First-principles data

RaTiN2 in I-42d; r²SCAN+rVV10; E_form: -1.43 eV per atom
Cu3PaTe4 (100) in P-43m; r²SCAN+rVV10; surface energy per unit area: 0.39 J m⁻²
CuMg15O16 in I4/mmm; r²SCAN+U; E_form: -2.89 eV per atom
Zr3AsN3 in C2/m; r²SCAN; crystal density: 5.72 g cm⁻³; ΔE vs. competing phases: 11 meV per atom; crystal binding energy relative to isolated atoms: 6.56 eV per atom
V3Ni2Si (111) in Fd-3m, spin-restricted; GGA-PBEsol; E_vac − EF: 4.90 eV
Cu2Ga2TeSe3 in C2; DD-RSH-CAM with spin-orbit coupling; theoretical band gap: 1.61 eV
Pt3Al (111) in Pm-3m; r²SCAN (remark: on (111), nearest to Al and Pt); dissociation barrier of adsorbed H2O (r2SCAN): 0.46 eV; TS energy for H2O bond scission calculated with the r2SCAN meta-GGA: -0.12 eV; EFS(H2O dissociation, adjacent fragments, r²SCAN): -0.66 eV
AsPSe3 (010) in P2_1/c; r²SCAN+D4; surface energy per unit area: 0.15 J m⁻²
PdAlF6 (011) in P-1; r²SCAN; CO bond distance in the adsorbed state: 1.119 angstrom
LaPd5Si in P4/mmm; r²SCAN; shear modulus μ: 46 GPa; Young's modulus: 125 GPa
BaMg2Al2N4 (110) in P4/m; r²SCAN; ionisation energy: 2.19 eV
WTe2 in R3m; HSE; theoretical direct band gap: 1.46 eV; theoretical energy gap including spin-orbit interaction: 0.96 eV [observed: WTe2 (Pmn21): band gap 0.07 eV (nanostructure, 1 layer, micro-focus laser ARPES at 30-40 K)]